| Compound | Symmetry | Case | Theory | Remark | Result | lab value |
|---|---|---|---|---|---|---|
| Ti3Pd5 | #123 | -1.5% biaxial strain in the (001) plane | MEAM (force field) | without LO-TO splitting | highest-frequency Γ mode without LO–TO splitting 261 cm^-1 | - |
| LaHgHfSb3 | P21/m | - | MACE-MPA-0 (machine-learned potential) | - | ΔHf -0.56 eV atom⁻¹ | - |
| Sb2Te2S | #12 | - | DFT-LDA | - | average volume per atom 28.1 A^3/atom | - |
| NaLiZnS2 | #156 | - | HSE06 hybrid DFT | - | calculated band-gap energy 3.12 eV | NaLiZnS2 (alloy, P-3m1): band gap = 3.41 eV (UV-Vis transmission) |
| Te4As3PI4 | #156 | - | PET-OMat-S+D3(BJ) (machine-learned potential) | - | bulk modulus 21 GPa | - |
| ZnGa4As4S | #160 | - | HSE06 hybrid DFT | - | calculated lowest direct bandgap 1.474 eV | - |
| strontium hafnate (SrHfO3) | #63 | on the lattice of SrPtO3 | DFT (PBEsol) | - | lowest optical-branch frequency at the BZ center (negative for an imaginary mode) 53.54 cm^-1; mean high-frequency relative permittivity 4.557; directionally averaged long-wavelength refractive index 2.135 | - |
| Rb2K3AgO2Te | #25 | +3% biaxial strain in the (100) plane | HSE06 hybrid DFT | - | calculated band-gap energy 2.47 eV | - |
| CaLaRhNi | #38 | - | sX-LDA | - | average volume per atom 21.5 A^3/atom | - |
| Pb2Cd2S3Te | Pm | - | r2SCAN meta-GGA | - | average volume per atom 30.3 A^3/atom | - |
| AgAu | #129 | - | AM05 | doubtful | Fermi-surface average of vF 11.78 10⁵ m/s | - |
| In4SbN3 | #215 | - | HISS | doubtful: it includes the strain energy of another functional's geometry | formation energy referenced to the F-43m phases of InSb and InN 405.0 meV/atom | - |
| Y2ZnTiO6 | #148 | - | r2SCAN+D3(BJ)-ATM | doubtful | CBM effective mass 2.83 mₑ | - |
| VB3 | #12 | - | PET-OMat-S (machine-learned potential) | - | bulk modulus 257 GPa | - |
| NiAl4Si | #123 | on the lattice of PtAl4Si | r2SCAN+rVV10 | - | DOS near EF (about ±0.2 eV) 0.281 states/eV per atom | - |
| C6N6O3 | P63/m | - | rVV10 | - | bulk modulus 14 GPa | - |
| MgTiAuAg | F-43m | - | TM | - | ΔHf -0.23 eV atom⁻¹ | - |
| Ba2IrO4 | I4/mmm | -1.5% uniaxial strain along [110] | DFT-LDA | - | average volume per atom 14.6 A^3/atom | - |
| Ni5SnSb | #123 | - | r2SCAN meta-GGA | - | room-temperature resistivity 16.3 uOhm cm | - |
| CaTiSnO5 | #15 | - | DFT (PBEsol) | - | mean high-frequency relative permittivity 5.055; directionally averaged long-wavelength refractive index 2.248 | - |
| SrPdZn2In | #44 | - | DFT (PBEsol) | without LO-TO splitting | highest-frequency Γ mode without LO–TO splitting 193 cm^-1 | - |
| AuInTe2 | #1 | +1.6% biaxial strain in the (001) plane, other dimensions held | DFT (PBEsol) | - | lowest optical-branch frequency at the BZ center (negative for an imaginary mode) 18.04 cm^-1 | - |
| post-perovskite calcium tin oxide | - | +1% uniaxial strain along [100] | r2SCAN meta-GGA | - | distance from tin to the furthest atom in its first coordination sphere 2.112 Å; mean transverse normal strain -0.158 % | - |
| TaCoGe | #216 | - | OFR2 | - | average volume per atom 15.0 A^3/atom | - |
| Mg2Lu3In | #164 | - | DFT (PBEsol) | - | DOS near EF (about ±0.4 eV) 0.778 states/eV per atom; Hill shear modulus 29.94 GPa; Young's modulus (Voigt–Reuss–Hill average) 76.05 GPa; elastic stiffness coefficient c11 117.8 GPa; elastic stiffness coefficient c12 33.08 GPa; elastic stiffness coefficient c13 15.26 GPa | - |
| cuprous cyanide (CuCN) | #183 | - | rev-vdW-DF2 | - | ΔHf 0.32 eV atom⁻¹ | CuCN (phase not stated): formation enthalpy = 96.2 kJ/mol (298 K) |
| Pd2Tl3 | #164 | -0.8% biaxial strain in the (10-10) plane | optB88-vdW | - | DOS near EF (about ±0.2 eV) 0.305 states/eV per atom | - |
| Zr3TiV4Ge4 | #107 | - | r2SCAN meta-GGA | - | lowest optical-branch frequency at the BZ center (negative for an imaginary mode) 122.9 cm^-1 | - |
| CdMn2TiO6 | R3 | on the lattice of CdMn2SnO6 | OFR2 | - | maximum site-projected spin moment 4.403 μ_B | - |
| BaBi2Al2O7 | #155 | - | AM05 | - | average volume per atom 18.1 A^3/atom | - |
| InAlPAs | #160 | at 1 GPa | DFT (PBEsol) | - | average volume per atom 23.7 A^3/atom | - |
| CoNi2Pd | R-3m | - | PET-OMat-S (machine-learned potential) | - | Hill shear modulus 83.98 GPa; Young's modulus (Voigt–Reuss–Hill average) 219.2 GPa; elastic stiffness coefficient c11 328.7 GPa; elastic stiffness coefficient c12 132.3 GPa; elastic stiffness coefficient c13 105.5 GPa; elastic stiffness coefficient c33 343.3 GPa | - |